Computed values

| Compound | Symmetry | System | Functional | Result | experiment |
|---|---|---|---|---|---|
| Sc2CF2 | R-3m, no. 166 | biaxially strained by +0.75% in the (0001) plane | HSE06+D3 | lowest zone-center optical phonon frequency (negative if imaginary) 174.8 cm⁻¹ | - |
| SnSr2O2S2 | C2/m, no. 12 | - | GGA-PBEsol | average high-frequency dielectric constant 5.285; isotropically averaged refractive index n(λ → ∞) 2.299 | - |
| RuIrCaGe2 | I-4m2, no. 119 | - | LDA | lowest zone-center optical phonon frequency (negative if imaginary) 118.7 cm⁻¹ | - |
| TaV2S6 | R-3 | - | HSEsol | maximum spin magnetic moment on a single atom 1.485 Bohr magnetons | - |
| GaZnScGe | Pmmm, no. 47 | - | MACE-MPA-0 (machine-learned potential) | arithmetic mean of the Voigt and Reuss shear moduli 43.49 GPa; polycrystalline Young's modulus (Hill) 110.9 GPa; ν_VRH 0.276; v_L (polycrystal) 4.778 km s⁻¹; shear sound speed (polycrystalline) 2.660 km s⁻¹; elastic-constant Debye temperature T_D 342.5 K | - |
| ScY3O | Pm-3m, no. 221 | - | HISS | lowest zone-center optical phonon frequency (negative if imaginary) 146.3 cm⁻¹ | - |
| Ti3ZrGe2 | I4mm, no. 107 | - | GGA-PBEsol | C33 282.9 GPa; C44 78.53 GPa; ν_VRH 0.300 | - |
| NbLaSe4 | I4_1/a, no. 88 | - | r²SCAN0 | computed smallest direct gap 2.402 eV | - |
| MnFe2Si | Fm-3m | +1.6% biaxial strain in the (110) plane | WC | net magnetic moment μ 0.75 Bohr magnetons per atom | unstrained MnFe2Si (Fm-3m): saturation moment per atom 0.575 μB (saturation magnetization) |
| AuCa2P | Fm-3m, no. 225 | - | SOGGA11 | formation energy per atom -0.89 eV atom⁻¹ | - |
| GePTe3 | R-3, no. 148 | biaxially strained by +3% in the (0001) plane, cell otherwise fixed | rVV10 | strain-induced change in total energy 12.67 meV per atom; half-trace of the in-plane stress tensor (compression negative) 2.024 GPa | - |
| Zn4SnSe4Te | R3m, no. 160 | - | HISS | computed E_gap 1.81 eV | - |
| SnAu3NiAg | R3m, no. 160 | - | r²SCAN+rVV10 | density of states within about 0.4 eV of the Fermi energy 0.460 states/eV per atom | - |
| InAlAu2Pd8 | P-1, no. 2 | - | GGA-PBEsol | cell volume per atom 15.2 Å³/atom | - |
| Zn3Hg2S2Te3 | R3m, no. 160 | - | r²SCAN | lowest zone-center optical phonon frequency (negative if imaginary) 18.70 cm⁻¹ | - |
| RbKSe | F-43m, no. 216 | - | GGA-PBEsol | computed E_gap 1.94 eV | - |